First-principles data

Task: estimate the hybrid DFT (HSE06) result for RbLa2Br7 (Cmmm).
Answer: calculated minimum direct band gap 4.50 eV, calculated E_g (with SOC) 4.17 eV and calculated min. direct gap (incl. SOC) 4.44 eV

Q: What does hybrid DFT (HSE06) give for C2H6NaO3PSe (P21/c)?
A: The calculated minimum direct band gap is 5.16 eV and the calculated E_g (with SOC) is 5.16 eV.

Task: estimate the hybrid DFT (HSE06) result for C18H24CuN6O6 (P-1).
Answer: calculated minimum direct band gap 3.56 eV

Q: What does hybrid DFT (HSE06) give for HgCd4Te5 (R3m)?
A: The calculated minimum direct band gap is 1.03 eV, the calculated E_g (with SOC) is 0.73 eV and the calculated min. direct gap (incl. SOC) is 0.73 eV.
Measurements on HgCd4Te5 (alloy, F-43m) find a band gap of 1.05 eV (300 K, optical transmission).